DFT results

Calculations on delta-Er2S3 [P21/m, No. 11] with r2SCAN+rVV10 yield a volume per atom of 22.8 Å³/atom. As measured, it has a volume of 22.95 Å³/atom (diffraction).

With rev-vdW-DF2, we obtain for Li2In2GeSe6 [Cc, No. 9] a calculated VBM–CBM gap of 1.10 eV. In the lab, it shows a band gap of 2.3 eV.